We ran DFT-r2SCAN on Zn on the Al site in ZrAgAl intermetallic (P6_3/mmc, No. 194) (1 out of 12) and found that its density of states N(E) averaged over approximately EF ± 0.4 eV is 0.682 states/eV per atom. When the (110) surface of Ta2WMo3N4 (P4mm) (6.4 Å film) is calculated with MACE-MPA-0 (machine-learned potential), the E_surf is 1.91 J m⁻². When Zn on the Bi site (next to 3 Bi) in Bi3Te2S (P-3m1, No. 164) (with 5.56% zinc) is calculated with r²SCAN+D4 (remark: doubtful: the moment doesn't fit the electron count, so bands are partly filled on this k-mesh), the total magnetization of the cell is 0.523 μ_B and the largest local magnetic moment (spin contribution) is 0.051 μ_B. When Ag substituting for Ni (site 2 of 7) in CoNi7Ge4 (Pm) (1 in 14) is calculated with r²SCAN+rVV10, the substitution energy is 1.78 eV. We ran DFT-r2SCAN on Mg on the W site in epsilon-ditungsten carbide (1 out of 18) and found that its unit-cell edge length a is 5.218 Å, its c is 4.770 Å, its mean dopant–neighbour distance over the 3 closest atoms is 2.167 Å and its lattice volume change on a per-atom basis is 0.288 %. Measurements on Ba2ZnBi2 (Ibam) find a volume of 36.96 Å³/atom (200 K, diffraction). We ran DFT-r2SCAN on Ba2ZnBi2 (Ibam) and found that its V/N is 38.0 A^3/atom. We ran HSE12 on As substituting for S in MgHgS2 (I-42d) (1 in 16) (remark: doubtful) and found that its calculated maximum gap around the Fermi energy is 0.960 eV, its total magnetization of the cell is 1 μ_B and its largest local magnetic moment (spin contribution) is 0.391 μ_B. When Al on the Ge site in NiIn2GeO6 (R3, No. 146) (1 out of 4) is calculated with DFT-PBEsol, the substitution energy is -2.45 eV. When a neutral Fe-on-Ge antisite defect (next to 6 Fe) in iron cobalt germanide Fe5CoGe6 (P2/m, No. 10) (24-atom host supercell) is calculated with DFT-r2SCAN, the average outward breathing displacement of the defect's nearest neighbours is 0.035 Å and the maximum atomic displacement in the host lattice is 0.167 Å. When a neutral K-on-Rb antisite defect (next to 4 Bi, 3 Na and 4 Rb) in ordered Rb1.5K0.5NaBi (P3m1, No. 156) (relative to the pure elements, supercell of 32 atoms) is calculated with optB88-vdW (remark: doubtful: it includes the strain energy of another functional's geometry), the defect formation enthalpy ΔHf is -0.05 eV. We ran DFT (LDA) on Na on the Si site in SrSi2-type barium disilicide (1 out of 16) (remark: doubtful: it includes the strain energy of another functional's geometry) and found that its substitution energy is 1.09 eV. We ran AM05 on In on the Mo site in tantalum molybdenum nitride TaMoN (P4/nmm, No. 129) (1 out of 8) and found that its density of states N(E) averaged over approximately EF ± 0.4 eV is 0.344 states/eV per atom. Measurements on RbCuO2 (Cmcm) find a volume of 19.50 Å³/atom (diffraction). When the rubidium copper oxide RbCuO2 (C2/c, No. 15) is calculated with DFT-PBEsol, the V/N is 19.4 A^3/atom. When Li2YLuPt2Ge2 (P-4m2, No. 115) is calculated with DFT-HSE06, the ΔE_mix vs. F-43m LiLuPtGe and F-43m LiYPtGe is 0.12 meV/atom. When a neutral vacant S site (site 4 of 4) in Cd5HgS4Se2 (P3m1, No. 156) (36-atom host supercell) is calculated with r²SCAN+D4, the calculated maximum gap around the Fermi energy is 0.955 eV and the calculated E_LUMO − E_HOMO is 0.955 eV. We ran DFT-HSE06 on Ti6SnPb intermetallic (F4_132, No. 210) and found that its calculated band gap is 0.00 eV. We ran r²SCAN+rVV10 on S on the O site in barium lanthanum oxide BaLaO (P4/nmm, No. 129) (1 out of 8) and found that its substitution energy is 3.71 eV. When Cd on the Ga site (site 6 of 8) in ordered GaTe0.125Se0.625S0.25 (P1, No. 1) (1 out of 16) is calculated with rVV10, the unit-cell edge length a is 3.878 Å, the lattice constant b is 6.698 Å, the c is 16.35 Å, the mean dopant–neighbour distance over the 4 closest atoms is 2.625 Å and the lattice volume change on a per-atom basis is 0.011 %. When ordered K0.5Na0.5SrCl3 (R3, No. 146) is calculated with RS-DDH, the calculated maximum gap around the Fermi energy is 8.690 eV and the calculated E_LUMO − E_HOMO is 8.690 eV. When a neutral H interstitial in Fr2AgSbCl6 (Fm-3m) (30-atom cell) is calculated with DFT-HSE06 (remark: doubtful: two programs disagree under PBEsol), the largest local magnetic moment (spin contribution) is 0.832 μ_B. When a sheet of InSbSe (Pm) (4 layers) is calculated with HISS, the electron effective mass is 0.26 mₑ. We ran r²SCAN+SOC on the (001) facet of PtSbTe (P2_13, No. 198) (6.5 Å thick film) and found that its vacuum work function is 4.66 eV. When neutral interstitial F in B2PSb (R3m, No. 160) (32-atom host supercell) is calculated with DFT-r2SCAN (remark: doubtful: the moment doesn't fit the electron count, so bands are partly filled on this k-mesh), the total magnetization of the cell is 0.773 μ_B and the largest local magnetic moment (spin contribution) is 0.075 μ_B. When a neutral vacant As site (site 3 of 3) in ordered AlP0.25As0.75 (Pm, No. 6) (32-atom host supercell) is calculated with PBEsol+D3(BJ), the calculated maximum gap around the Fermi energy is 0.766 eV and the calculated E_LUMO − E_HOMO is 0.108 eV.